Task: estimate the rev-vdW-DF2 result for Ta2MnS2Se4 (space group P3m1) (spins ferromagnetic).
Answer: DOS within ~0.4 eV of E$_F$ 0.657 states/eV per atom, spin polarization near the Fermi level -8.61 % and largest local spin magnetic moment μ$_{spin}$ 2.576 Bohr magnetons

Task: estimate the DFT-PBEsol result for Ga$_2$CoFe$_5$ (space group Pbam) (uniaxially strained by -1% along [100]).
Answer: DOS within ~0.4 eV of E$_F$ 0.757 states/eV per atom, spin polarization near the Fermi level -50.96 %, largest local spin magnetic moment μ$_{spin}$ 2.407 Bohr magnetons, ΔE vs. the undeformed cell 0.647 meV/atom and uniaxial stress σ (positive in tension) -1.817 GPa

Q: What does DFT-r2SCAN give for ReCs$_2$F$_6$ (space group P$\bar{3}$m1) (+1.5% equibiaxial strain in (0001))?
A: The net spin moment is 0.33 μ_B/atom.

Q: What does BEEF-vdW give for RuLaNa$_2$O$_6$ (space group Fm$\bar{3}$m)?
A: The DOS within ~0.2 eV of E$_F$ is 0.467 states/eV per atom.

Q: What does MACE-MPA-0 (machine-learned potential) give for V3Pd2Pt (space group P4/mmm)?
A: The lowest zone-centre optic mode frequency (negative when imaginary) is 70.00 cm⁻¹.

Q: What does DFT-PBEsol give for YFeB (space group P4/nmm) (+3% biaxial strain in the (001) plane, other dimensions held) (remark: doubtful)?
A: The largest local spin magnetic moment μ$_{spin}$ is 0.000 Bohr magnetons, the mean in-plane normal stress in the tension-positive convention is 4.061 GPa and the spin polarization near the Fermi level is -19.87 %.

Task: estimate the SevenNet-l3i5 (machine-learned potential) result for CoW$_4$Nb$_5$ (space group P4/mmm) (remark: not the ground state; without LO-TO splitting).
Answer: highest Γ-point phonon frequency 215 cm⁻¹

Q: What does HSE12 give for SnGe2SiSe8 (space group P-4) (-1% biaxial strain in the (100) plane)?
A: The calculated E$_g$ is 3.00 eV.

Q: What does DFT (LDA) give for C$_8$H$_4$N$_2$S$_2$ (space group P2$_1$/c) (pressure: 2 GPa)?
A: The calculated minimum direct band gap is 2.703 eV.

Q: What does HSE06+D3(BJ) give for Bi$_2$Se$_2$Te (space group R3m)?
A: The calculated E$_g$ is 0.49 eV.
Measurements on Bi2Se2Te (alloy, R-3m) find a band gap of 0.25 eV (ARPES at 10-80 K).

Q: What does DFT-PBEsol give for Pd$_3$AuY$_2$ (space group P4mm)?
A: The volume is 18.9 A^3/atom.

Task: estimate the SCAN result for GaMn$_3$Zr$_2$ (space group R$\bar{3}$m) (pressure: 5 GPa).
Answer: DOS within ~0.2 eV of E$_F$ 0.802 states/eV per atom

Q: What does r²SCAN0 give for Tl2GaAl2N5 (space group I-4m2)?
A: The calculated minimum direct band gap is 1.534 eV.

Q: What does DFT-r2SCAN give for Ni$_3$Sr$_2$ (space group P$\bar{3}$m1)?
A: The lowest zone-centre optic mode frequency (negative when imaginary) is 48.07 cm⁻¹.

Task: estimate the GFN1-xTB (tight binding) result for RuIr7 (space group Fm-3m).
Answer: lowest zone-centre optic mode frequency (negative when imaginary) 86.53 cm⁻¹

Q: What does DFT-r2SCAN give for Al$_2$InScO$_6$ (space group P$\bar{3}$m1)?
A: The conduction-band effective mass is 0.46 m_e.